Simulation summary

When orthorhombic FeSi2 is calculated with r2SCANh, the a-axis lattice constant is 9.781 angstrom, the lattice constant b is 7.665 angstrom and the cell length c is 7.725 angstrom. Experiment gives it a = 9.877, b = 7.8, c = 7.832 Å (300 K, neutron powder diffraction, on the paper's own axes).
We ran r²SCAN on Heusler SnMnRh2 (#225) and found that its a-axis lattice constant is 6.257 angstrom. Experimentally, it has a = 6.252 Å (diffraction).
When columbite Nb2NiO6 is calculated with r2SCAN+U, the a-axis lattice constant is 14.085 angstrom, the lattice constant b is 5.701 angstrom and the cell length c is 5.021 angstrom. As measured, Nb2NiO6 (Pbcn) has a = 14.022, b = 5.675, c = 5.015 Å (diffraction, on the paper's own axes).
When demicheleite-(Cl) (BiSCl) (Pnma) is calculated with vdW-DF-cx, the a-axis lattice constant is 7.756 angstrom, the lattice constant b is 3.970 angstrom and the cell length c is 9.829 angstrom. In experiments on BiSCl (Pnma), a = 7.751, b = 3.995, c = 9.992 Å (diffraction, on the paper's own axes).
When NaH (#225) is calculated with LAK, the a-axis lattice constant is 4.741 angstrom. Experimentally, it has a = 4.881 Å (powder, 300 K).
We ran PBE+D3 on scheelite-type BaMoO4 (I41/a) and found that its a-axis lattice constant is 5.614 angstrom and its cell length c is 12.783 angstrom. Experimentally, it has a = 5.56 Å (powder XRD).
We ran r²SCAN on rocksalt ZrN (#225) and found that its a-axis lattice constant is 4.586 angstrom. Experimentally, it has a = 4.567 Å (NaCl type).
We ran r²SCAN on orthorhombic SiP and found that its a-axis lattice constant is 3.524 angstrom, its lattice constant b is 20.533 angstrom and its cell length c is 14.488 angstrom. As measured, it has a = 3.526, b = 20.563, c = 13.666 Å (single crystal, 293 K, single-crystal X-ray diffraction, on the paper's own axes).
When MnGdO3 (#62) is calculated with PBE+U, the a-axis lattice constant is 5.952 angstrom, the lattice constant b is 7.509 angstrom and the cell length c is 5.398 angstrom. When it is measured, a = 5.866, b = 7.431, c = 5.318 Å (diffraction, on the paper's own axes).
When Mn2BiO5 (#55) is calculated with PBE+D3, the a-axis lattice constant is 7.502 angstrom, the lattice constant b is 8.589 angstrom and the cell length c is 5.737 angstrom. Experimentally, Mn2BiO5 (Pbam) has a = 7.53, b = 8.528, c = 5.754 Å (orthorhombic Pbam, phase P1 (magnetic ground state), 10 K, synchrotron powder XRD, on the paper's own axes).
When ferroelectric Sn2P2S6 is calculated with PBE, the a-axis lattice constant is 6.662 angstrom, the lattice constant b is 7.702 angstrom, the cell length c is 11.910 angstrom and the β angle is 123.90 °. Measurements on Sn2P2S6 (Pc) find a = 6.523 Å (293 K, X-ray powder diffraction, on the paper's own axes).
We ran RPBE on Fe2P-type Pd2Si and found that its a-axis lattice constant is 6.559 angstrom and its cell length c is 3.557 angstrom. Experimentally, it has a = 6.49, c = 3.43 Å (C22).
We ran MS2 on C15 LuFe2 (Fd-3m) and found that its a-axis lattice constant is 7.052 angstrom. Experiment gives LuFe2 (Fd-3m) a = 7.222 Å (C15 Cu2Mg type).
When Cd2SrSb2 (#164) is calculated with PBE, the a-axis lattice constant is 4.798 angstrom and the cell length c is 7.875 angstrom. When it is measured, a = 4.709, c = 7.822 Å (diffraction).
When Ga3SmK3B12S12I (#182) is calculated with rev-vdW-DF2, the a-axis lattice constant is 12.874 angstrom and the cell length c is 9.288 angstrom. Experiment gives it a = 12.921, c = 9.318 Å (293 K, diffraction).
We ran r²SCAN on In2Na2GeS6 (#9) and found that its a-axis lattice constant is 12.163 angstrom, its lattice constant b is 7.944 angstrom, its cell length c is 12.413 angstrom and its β angle is 108.66 °. In experiments on In2Na2GeS6 (Cc), a = 12.165, b = 7.821, c = 12.236 Å (single crystal, 293 K, single-crystal X-ray diffraction, on the paper's own axes).
We ran LDA on L12 Ni3Fe and found that its a-axis lattice constant is 3.447 angstrom. As measured, Ni3Fe (Pm-3m) has a = 3.545 Å (AuCu3 I type (L1_2)).
We ran r2SCAN0 on Au3Ho (#59) and found that its a-axis lattice constant is 4.974 angstrom, its lattice constant b is 6.169 angstrom and its cell length c is 5.048 angstrom. Measurements on it find a = 4.966, b = 6.06, c = 5.086 Å (diffraction, on the paper's own axes).
We ran r2SCAN0 on Laves phase Bi2Rb and found that its a-axis lattice constant is 9.603 angstrom. In the lab, it shows a = 9.609 Å (C15).
When Sc2Al (P63/mmc) is calculated with HSE06, the a-axis lattice constant is 4.883 angstrom and the cell length c is 6.190 angstrom. When it is measured, a = 4.888, c = 6.166 Å (Ni2In type, powder, X-ray diffraction).
When Ag2KSbS3 (#2) is calculated with r²SCAN, the a-axis lattice constant is 6.788 angstrom, the lattice constant b is 9.437 angstrom, the cell length c is 10.984 angstrom, the angle between the b and c axes is 91.11 °, the β angle is 92.92 ° and the interaxial angle gamma is 90.28 °.
We ran revPBE on MnBr2 (#164) (remark: it relaxed far from the starting structure) and found that its a-axis lattice constant is 3.939 angstrom and its cell length c is 8.634 angstrom. When it is measured, a = 3.868 Å (CdI2 type).
We ran vdW-DF2 on Zn2CaP2 (#164) and found that its a-axis lattice constant is 4.135 angstrom and its cell length c is 7.016 angstrom. Experimentally, it has a = 4.038, c = 6.836 Å (diffraction).
When B2 RhHo is calculated with HSE06, the a-axis lattice constant is 3.382 angstrom. Measurements on it find a = 3.388 Å (diffraction).
When Au2Zr (#139) is calculated with PBE0, the a-axis lattice constant is 3.569 angstrom and the cell length c is 8.789 angstrom. In the lab, it shows a = 3.53 Å (MoSi2 type).
We ran revPBE+D3 on spessartine (Al2Mn3Si3O12) (remark: D3 may have made this false) and found that its a-axis lattice constant is 11.631 angstrom. Experimentally, Al2Mn3Si3O12 (Ia-3d) has a = 11.614 Å (spessartine, synthetic end member).
When spinel Cr2MnS4 (#227) is calculated with MS2, the a-axis lattice constant is 10.078 angstrom. Experimentally, it has a = 10.07 Å (spinel).
We ran PBE on Zr5Ge3 (P63/mcm) and found that its a-axis lattice constant is 8.099 angstrom and its cell length c is 5.625 angstrom. In experiments on Zr5Ge3 (P63/mcm), a = 8.049, c = 5.613 Å (hexagonal Mn5Si3-type, powder, XRD Rietveld refinement).
We ran rev-vdW-DF2 on cubic RbBH4 (#216) and found that its a-axis lattice constant is 6.891 angstrom.
When scheelite-type WBaO4 is calculated with HSE06, the a-axis lattice constant is 5.657 angstrom and the cell length c is 12.725 angstrom. Measurements on it find a = 5.614, c = 12.715 Å (tetragonal).
We ran PBE0 on VTl3S4 (#217) and found that its a-axis lattice constant is 7.632 angstrom. In experiments on it, a = 7.497 Å (cubic).
We ran PBE+D3 on zircon-type CrYO4 (remark: D3 may have made this false) and found that its a-axis lattice constant is 7.136 angstrom and its cell length c is 6.367 angstrom. Experimentally, it has a = 7.089, c = 6.281 Å (zircon, 300 K, powder XRD).